Computed values

* KIn₂S₃ [No. 164]: r2SCAN+rVV10 minimum plasma energy over polarizations 0.89 eV, solar absorptance of a flat surface 64 %, localised surface plasmon Q factor (−ε1/ε2) for 633 nm light 0.00, R at 633 nm 14 %, light transmittance τv of a layer of thickness 10 nm under daylight illumination 73 %, absolute reflectance anisotropy between polarizations at 633 nm 27 points
* La₂Bi₃Te₃I₉ [No. 8]: HSE06+D3 calculated Eg^dir 2.08 eV, theoretical density 6.14 g/cm³, E_hull (compound itself excluded from the hull) 49 meV per atom
* Sr₂TlN [No. 63], wavelength: 633, thickness: 10: r²SCAN C* 9, solar absorptance of a flat surface 54 %, luminous transmittance T_lum at a film thickness of 10 nm 49 %, hyperbolic bandwidth 1.51 eV
* K₃NaNi₂Se₄ [No. 25]: r2SCAN+rVV10 lowest optical phonon frequency ω_opt(Γ) 26 cm^-1, ω_max(Γ) with LO–TO splitting 294 cm^-1
* Li3AlF6 [R-3c]: r2SCAN+rVV10 (remark: without LO-TO splitting) maximum zone-center phonon frequency (no LO-TO splitting) 636 cm^-1
* SiOTe [No. 36]: r2SCAN+rVV10 theoretical density 3.96 g/cm³, E_hull (compound itself excluded from the hull) 128 meV per atom, atomisation energy per atom 4.83 eV per atom
* wurtzite InAs [No. 186]: HSE06+D3 calculated Eg^dir 0.64 eV, theoretical density 5.76 g/cm³, E_hull (compound itself excluded from the hull) 8 meV per atom; vs observed: InAs (phase not stated): density = 5.67 g/cm³ (single crystal, 4 K); InAs (wurtzite, P63mc): band gap = 0.44 eV (nanostructure, 300 K, polarized photocurrent spectroscopy)
* BaCN2 [I4/mcm]: r²SCAN highest Γ-point phonon frequency without LO–TO splitting 2001 cm^-1, phonon frequency ω of the strongest Raman-active mode with 120 < ω < 400 cm⁻¹ 172 cm^-1, scattering efficiency S of the strongest band at Raman shifts from 120 to 400 cm⁻¹ 597.4 10⁻⁹ per cm and steradian, total Raman efficiency S_tot in the 120–400 cm⁻¹ window without LO lines 1098.3 10⁻⁹ per cm and steradian, integrated intensity of the strongest Raman peak between 120 and 400 cm⁻¹ relative to the whole spectrum 49 %; vs observed: highest zone-centre phonon = 1960 cm⁻¹ (tetragonal, powder, FT-IR)
* Sc₂Zr₂Pt₃Cu [No. 224]: r²SCAN hyperbolic bandwidth 0.00 eV, C* 28, lightness index L* 76, CIELAB red–green component 3, b* 28, minimum plasma energy over polarizations 4.84 eV
* PdTl [P6/mmm]: GGA-PBEsol resistivity of a square wire of width 8 nm at 300 K, including spin-orbit coupling 14.2 μΩ cm
* Si₂SBr₂ [No. 63]: HSE calculated energy band gap 1.48 eV
* BaAuSi [No. 187]: GGA-PBE average volume per atom 27.5 Å³/atom